First-principles data

We ran rev-vdW-DF2 on trigonal Bi₄PbTe₇ in P3̄m1 and found that its ρ is 7.732 g/cm³, its mean nearest-neighbour distance is 3.142 Å, its cell parameter a is 4.453 Å, its lattice parameter c is 24.22 Å and its average of the 6 shortest interatomic distances from the Pb site is 3.234 Å. When it is measured, the density is 7.91 g/cm³ (trigonal, X-ray density) and a = 4.426 Å (trigonal).
When rhombohedral SnHfO₄ in R3̄m is calculated with HSE06@PBE, the theoretical bandgap energy is 3.84 eV.
We ran PBEsol on cubic WCu₂O₄ in Fd3̄m (remark: doubtful) and found that its average high-frequency dielectric constant is 10.23.
We ran SCAN on hexagonal CoBC in P6̄m2 (pressure: 3 GPa) and found that its net spin moment is 0.62 Bohr magnetons per atom.
We ran PBEsol on monoclinic SnGe₂Si₃N₈ in C2 (under biaxial strain of +2% in the (001) plane) and found that its theoretical direct band gap is 2.287 eV.
When orthorhombic Rh₃Ir₃HfAs₄ in Amm2 (under biaxial strain of -2% in the (100) plane) is calculated with PBE, the cell parameter a is 3.832 Å, the b-axis length is 7.168 Å, the lattice parameter c is 12.55 Å, the ρ is 13.13 g/cm³, the mean nearest-neighbour distance is 2.454 Å and the minimum first-shell distance around Ir is 2.369 Å.
We ran PBEsol on c-ZrO₂ and found that its VRH shear modulus G is 113.1 GPa, its VRH-averaged elastic modulus E is 295.6 GPa, its stiffness matrix element C11 is 556.1 GPa, its stiffness matrix element C12 is 105.0 GPa and its stiffness matrix element C44 is 68.45 GPa. As measured, it has a Young's modulus of 200 GPa (cubic, ceramic, 293 K), a C11 of 410 GPa (cubic, single crystal, Y2O3-stabilised, 4-20 wt% Y2O3), a C12 of 110 GPa (cubic, single crystal, Y2O3-stabilised, 4-20 wt% Y2O3) and a C44 of 60 GPa (cubic, single crystal, Y2O3-stabilised, 4-20 wt% Y2O3). As measured, ZrO2 (phase not stated) has a shear modulus of 95 GPa (ceramic, 298 K, dense, CaO-stabilised).
When rhombohedral ordered Hf₀.₄Zr₀.₆Se₂ in R3̄m is calculated with r2SCAN, the mean atomic volume is 22.3 Å3/atom.
When RbTlNiO2 in Cccm is calculated with PBE+U, the largest local magnetic moment (spin contribution) is 1.780 μB.
When ScInN2 in R-3m is calculated with LDA, the bulk modulus K is 210 GPa.
When triclinic ordered Zr₀.₂₅Ti₀.₇₅O₂ in P1 (fixed Hf₃ZrO₈ cell) is calculated with PBE, the mean nearest-neighbour distance is 1.901 Å and the average of the 7 shortest interatomic distances from the Ti site is 2.183 Å.
We ran PBE+D3(BJ) on 1T-PtSe₂ in P3̄m1 (under uniaxial strain of +1% in the [0001] direction) and found that its average lateral strain is -0.167 %.
We ran PBE on tetragonal NbSr₂LaO₆ in P4/mmm and found that its formation energy per atom is -2.72 eV atom⁻¹.
We ran PBEsol on L12 InNi₃ and found that its formation energy per atom is -0.08 eV atom⁻¹. In experiments on InNi3 (P63/mmc), the formation enthalpy is -47.1 kJ/mol (at 298 K).
When gamma-FeTiH₂ in Cmmm (relaxed from P2/m) is calculated with r2SCAN (remark: not the ground state), the density of states within about 0.2 eV of the Fermi energy is 0.569 states/eV per atom, the spin polarization near the Fermi level is -16.08 % and the largest local magnetic moment (spin contribution) is 2.018 μB.
When orthorhombic ordered InP₀.₇₅As₀.₂₅ in Pmm2 is calculated with LDA, the cell parameter a is 4.163 Å, the b-axis length is 8.328 Å, the lattice parameter c is 5.872 Å, the ρ is 5.115 g/cm³ and the mean nearest-neighbour distance is 2.536 Å.
When trigonal Sn₄CuAg₃ in P3̄m1 is calculated with PBEsol, the lowest Γ-point phonon frequency excluding acoustic modes (imaginary reported as negative) is 54.52 cm⁻¹.
We ran PBE on monoclinic Cu₃AgPt in Cm (+2.25% shear deformation between [010] and [001]) and found that its density of states within about 0.2 eV of the Fermi energy is 0.337 states/eV per atom, its strain energy Es is 1.084 meV atom⁻¹ and its τ is 1.130 GPa.
We ran PET-MAD-S 1.6 (machine-learned potential) on ilmenite-type SnMgO₃ in R3̄ (pressure: 2.5 GPa) and found that its mean atomic volume is 11.1 Å3/atom.
When orthorhombic Ni₃PtCo₃Fe in Pmm2 (under uniaxial strain of +1.2% in the [010] direction) is calculated with MACE-MPA-0 (machine-learned potential), the mean atomic volume is 11.9 Å3/atom.
We ran PBEsol on a sheet of GeS and found that its electron affinity is 3.34 eV.
We ran LDA on trigonal SnTiS₄ in P3m1 (under biaxial strain of -2% in the (0001) plane) (remark: doubtful: the gap is so narrow that the bands may be crossed or inverted) and found that its theoretical bandgap energy is 0.09 eV.
When PtPdAu6 in P4/mmm is calculated with PBE, the mean atomic volume is 17.3 Å3/atom.
When bcc Cd is calculated with vdW-DF-cx, the mean atomic volume is 21.7 Å3/atom. As measured, Cd (P63/mmc) has a volume of 21.59 Å³/atom (diffraction).